Computed values

We ran PBEsol on Fe2Co2Pd3 (R3m, rhombohedral) (biaxial ε∥ = +1.6%, (0001) plane) and found that its volume per atom is 13.0 Å³/atom.

We ran r2SCAN on Ti2Fe3Al (P4/mmm) (+1% uniaxial strain along [001]) and found that its volume per atom is 12.3 Å³/atom.

We ran PBEsol on Au2CdSiSe4 (I-42m) and found that its volume per atom is 24.8 Å³/atom.

We ran HSE06+D3 on antimony selenobromide (P3m1, trigonal) and found that its volume per atom is 30.3 Å³/atom.

When Sc3Y2Ga2N7 (R3m, rhombohedral) is calculated with HSE06, the volume per atom is 11.6 Å³/atom.

When Ta8In (I4/mmm) is calculated with r2SCAN, the volume per atom is 18.4 Å³/atom.

We ran CHGNet 0.3.0 (machine-learned potential) on MnPb4 (Fmmm, orthorhombic) (remark: not the ground state) and found that its volume per atom is 31.0 Å³/atom.

In the lab, TiPt3 (Pm-3m) shows a volume of 14.80 Å³/atom (diffraction). When Cu3Au-type TiPt3 is calculated with MEAM (force field), the volume per atom is 15.3 Å³/atom.

Experiment gives C2H6Zn (P21/c) at ambient pressure a volume of 10.61 Å³/atom (150 K, diffraction). We ran r²SCAN+rVV10 on C2H6Zn (P21/c) (at 3 GPa) and found that its volume per atom is 7.7 Å³/atom.

We ran HSE06 on LiNi4Sb2 (R-3m) and found that its volume per atom is 15.2 Å³/atom.

Experimentally, PdSe2 (Pbca) at ambient pressure has a volume of 21.20 Å³/atom (diffraction). When cubic palladium diselenide (external pressure of 2 GPa) is calculated with MACE-MPA-0 (machine-learned potential), the volume per atom is 19.9 Å³/atom.

Experimentally, unstrained NbCo2 (Fd-3m) has a volume of 12.95 Å³/atom (diffraction). When C15 NbCo2 (Fd-3m) (-3.6% uniaxial strain along [111]) is calculated with PBEsol, the volume per atom is 12.1 Å³/atom.